cesium hexaiodostannate (Cs2SnI6) [Fm-3m], +0.75% biaxial strain in the (001) plane
functional: HSEsol
calculated smallest direct gap: 0.626 eV

ZrSnSSe3 [P3m1], +2.4% biaxial strain in the (0001) plane
functional: rev-vdW-DF2
hole mass (harmonic mean over directions): 0.559 m_e
energy relative to the unstrained cell: 11.05 meV/atom
mean in-plane stress, positive in tension: 2.860 GPa

mercury iron sulfide (HgFe2S4) [Fd-3m]
functional: GGA-PBEsol
density: 6.217 g/cm³
mean distance to the nearest neighbour: 2.295 Å
lattice constant a: 9.800 Å
mean distance from the Fe site to its 6 nearest neighbours: 2.265 Å

Cd5Se4Te [Imm2]
functional: GGA-PBEsol
remark: doubtful: the gap is so narrow that the bands may be inverted
hole mass (harmonic mean over directions): 0.124 m_e

Hg6ZnSeTe6 [R3m], -1% biaxial strain in the (0001) plane
functional: GGA-PBE
strain normal to the (0001) plane: 0.734 %

karelianite (vanadium(III) oxide)
functional: r²SCAN
remark: doubtful
density of states within about 0.2 eV of the Fermi level: 0.513 states/eV per atom
spin polarisation near the Fermi level: 36.38 %

Mg2SnSiN4 [I-4], +1.5% uniaxial strain along [100]
functional: GW (G₀W₀@PBE)
calculated band gap: 3.57 eV

cubic perovskite RbZnF3 [Pm-3m], +1.5% biaxial strain in the (111) plane
functional: r2SCAN+D3(BJ)
volume: 14.0 Å³ per atom
measured: unstrained RbZnF3 (P63/mmc): volume 14.50 Å³/atom (diffraction)

NiCuAl2 [P4/mmm]
functional: r²SCAN
bulk modulus: 156 GPa

cadmium tin antimonide (CdSnSb2) [P3m1], +3% uniaxial strain along [0001], other dimensions held
functional: GGA-PBEsol
density of states within about 0.2 eV of the Fermi level: 0.298 states/eV per atom
energy relative to the unstrained cell: 4.609 meV/atom
uniaxial stress, positive in tension: 1.997 GPa

barium strontium zirconium oxide (BaSrZr2O6) [P4/mmm], at 6 GPa
functional: GGA-PBE
remark: doubtful
hole mass (harmonic mean over directions): 1.232 m_e

rubidium scandium silver chloride (Rb2ScAgCl6) [P4/mmm], +3% uniaxial strain along [110]
functional: GGA-PBE
remark: doubtful: the result may have an error that comes from the set-up or the analysis
electron effective mass: 2.77 electron masses

niobium tungsten titanium oxide (NbWTi2O8) [Cm]
functional: DFT-LDA
density of states within about 0.4 eV of the Fermi level: 0.174 states/eV per atom

W-Mo-Ag-Al compound WMoAgAl5 [P4/mmm]
functional: EAM (force field)
remark: without LO-TO splitting
highest zone-center phonon: 265 cm⁻¹

Zn2SeTe [Cm]
functional: GGA-PBEsol
lattice constant a: 7.159 Å
lattice constant b: 4.133 Å
lattice constant c: 6.795 Å
density: 5.573 g/cm³
mean distance to the nearest neighbour: 2.489 Å

lead calcium zirconium oxide (PbCaZr2O6) [P4/mmm]
functional: GGA-PBEsol
volume: 14.0 Å³ per atom

W2Mo2SSe7 [Cm], +0.75% biaxial strain in the (100) plane
functional: PBE+D3(BJ)
longest distance from W to its first shell of neighbours: 2.547 Å
strain normal to the (100) plane: -0.288 %

tin vanadium oxide (Sn3V2O8), two-dimensional structure
functional: GGA-PBEsol
hole mass (harmonic mean over directions): 1.366 m_e

Ba2CaWO6 [I4/m], -1.2% biaxial strain in the (110) plane
functional: GGA-PBEsol
volume: 14.4 Å³ per atom
measured: unstrained Ba2CaWO6 (I4/m): volume 14.76 Å³/atom (diffraction)

VNCl [Cmmm], at 4 GPa
functional: HSE
calculated band gap: 0.00 eV

SnSi7C8 [P3m1]
functional: GGA-PBEsol
bulk modulus: 207 GPa

InTaO2 [R-3m], at 15 GPa
functional: GGA-PBEsol
lattice constant a: 2.865 Å
lattice constant c: 20.84 Å
density: 11.02 g/cm³
mean distance to the nearest neighbour: 2.260 Å
shortest distance from In to its first shell of neighbours: 2.735 Å
longest distance from In to its first shell of neighbours: 2.865 Å

YLuSi2O7 [C2], +1.6% uniaxial strain along [001]
functional: GGA-PBEsol
hole mass (harmonic mean over directions): 2.824 m_e
energy relative to the unstrained cell: 1.198 meV/atom
uniaxial stress, positive in tension: 2.049 GPa

SiPH6F, two-dimensional structure
functional: PBE0@PBE
calculated band gap: 7.11 eV

hafnium niobium aluminum carbide (HfNbAlC) [P-3m1]
functional: GGA-PBE
density of states within about 0.4 eV of the Fermi level: 0.347 states/eV per atom

ruthenium cobalt nickel silicide (RuCo2NiSi8) [Cm]
functional: GGA-PBEsol
density of states within about 0.4 eV of the Fermi level: 0.356 states/eV per atom

W2Mo2Se7Te [Cm]
functional: DFT-LDA
remark: doubtful: it includes the strain energy of another functional's geometry
formation energy: -0.59 eV per atom

germanium carbide (GeC) [Pm]
functional: GGA-PBE
density of states within about 0.2 eV of the Fermi level: 0.230 states/eV per atom

CsCl-type CuPd, +2% biaxial strain in the (001) plane
functional: revPBE
volume: 14.1 Å³ per atom
measured: unstrained CuPd (Pm-3m): volume 13.34 Å³/atom (diffraction)

δ′-NbN [P63/mmc]
functional: PET-OMAD-S (machine-learned potential)
volume: 10.7 Å³ per atom
measured: volume 10.55 Å³/atom (diffraction)

Ti-Mo-Al compound Ti3MoAl8 [Imm2], +1.5% biaxial strain in the (001) plane
functional: GGA-PBEsol
volume: 15.6 Å³ per atom

hafnium titanium tantalum nitride (Hf2Ti3TaN6) [Cm]
functional: SevenNet-0 (machine-learned potential)
shear modulus (Hill average): 101.7 GPa
Young's modulus (Hill average): 273.1 GPa
Poisson's ratio (Hill average): 0.343
longitudinal speed of sound in a polycrystal: 6.516 km/s
transverse speed of sound in a polycrystal: 3.184 km/s
elastic Debye temperature: 485.3 K